| Crystal | Symmetry | Case | Method | Calculated energy gap [eV] | experiment |
|---|---|---|---|---|---|
| ordered AlAs0.5P0.5 | P-4m2 | (1,1) superlattice | GW (G₀W₀@PBE) | 1.94 | - |
| rhombohedral LaAlO3 | R-3c | at 2 GPa | PBEsol | 3.94 | LaAlO3 (rhombohedral perovskite, R-3c) at ambient pressure: band gap 5.5 eV (single crystal, 300 K, VUV optical absorption) |
| BaCu2Se2 | I4/mmm | - | PBE | 0.42 | BaCu2Se2 (Pnma): optical gap 1.8 eV (roughly, at room temperature, by optical transmission and diffuse reflectance, on a polycrystal) |
| Ti4C3N | Pm-3m | - | revPBE | 0.00 | - |